First-principles data

Q: What does DFT (PBEsol) give for Y3Si6N11 in #100?
A: The average volume per atom is 12 Å³ per atom.

Q: What does PBE+D3(BJ) give for Hf2SSe3 in #156?
A: The average volume per atom is 24 Å³ per atom.

Task: estimate the DFT (PBE) result for Ta3Se4 in #12.
Answer: average volume per atom 20 Å³ per atom

Task: estimate the DFT (PBEsol) result for Ta4C3N in Fmm2.
Answer: average volume per atom 11 Å³ per atom

Task: estimate the PBE+U result for CrBa2O3F in #129.
Answer: average volume per atom 16 Å³ per atom

Task: estimate the PBE+D3(BJ) result for VHfSe4 in #164 (+2% biaxial strain in the (0001) plane).
Answer: average volume per atom 22 Å³ per atom

In the lab, unstrained ZnS (16-layer polytype, P63mc) shows a volume of 19.78 Å³/atom (diffraction).
Q: What does PET-OMat-S (machine-learned potential) give for zinc monosulfide in #186 (-1% biaxial strain in the (0001) plane)?
A: The average volume per atom is 20 Å³ per atom.

Q: What does MACE-MPA-0 (machine-learned potential) give for Cs2FeCdC6N6 in Fm-3m?
A: The average volume per atom is 20 Å³ per atom.